ordered Ga0.5Al0.5As0.5Sb0.5 [R3m], +1% biaxial strain parallel to (10-10) | PBE (remark: doubtful: the gap is so narrow that the bands may be crossed or inverted) | theoretical lowest direct band-gap energy E_dir: 0.056 eV
ordered Ge1.5Si1.5N4 [R3], shear strain of +4.5% between the [0001] and [11-20] directions | GLLB-SC (remark: doubtful) | harmonic average of the effective mass of holes over crystal directions: 1.393 m₀
NbWSn2S8 [P3m1], at 6 GPa | rev-vdW-DF2 | theoretical bandgap: 0.00 eV
BiMnO3 (bismuth manganese trioxide) [R3m] | rev-vdW-DF2 | magnetic moment per atom: 0.80 μB per atom [measured: BiMnO3 (phase not stated): saturation moment per atom 0.72 μB (bulk, low temperature, per perovskite unit cell)]
Hf2Zr2AuCu [C2/m], -4.5% biaxial (010) strain at constant perpendicular cell length | PBEsol | average nearest-neighbor distance ⟨dNN⟩: 2.775 angstrom | shortest Zr–X distance (X in the first shell): 2.754 angstrom | maximum distance from Zr to its first-shell neighbors: 3.208 angstrom
ordered In0.2Al0.8N [R3m], same cell size and shape as InGa4N5 | PBE | average nearest-neighbor distance ⟨dNN⟩: 1.962 angstrom | avg. NN distance at the Al site (4 neighbors): 1.982 angstrom
HfMoN2 [P3m1] | LDA | density of states within about 0.2 eV of the Fermi energy: 0.494 states/eV per atom
GeO2 (germanium(IV) oxide) [Cc], -0.75% biaxial strain parallel to (001) | PBE | atomic volume: 16.7 Å³ per atom [measured: unstrained GeO2 (P42/mnm): volume 9.23 Å³/atom (diffraction)]